First-principles data

1. NbLaN2Cl2 (R3m, rhombohedral): DFT (LDA) theoretical smallest direct gap 1.836 eV
2. scotlandite (lead sulfite): DFT (LDA) theoretical smallest direct gap 3.218 eV
3. (11-20)-oriented HgCd2S2Se surface (P3m1, trigonal), film 8.6 angstroms in thickness: DFT-PBE theoretical smallest direct gap 1.208 eV
4. (001)-oriented calcium magnesium silicide surface (Pnma, orthorhombic), film 16.5 angstroms in thickness: DFT-HSE06 (remark: doubtful: the step to a band edge, which was taken from another method's bands, may not hold here) theoretical smallest direct gap 0.580 eV; vs experiment: bulk CaMgSi (Pnma): band gap = 0.26 eV (photoemission)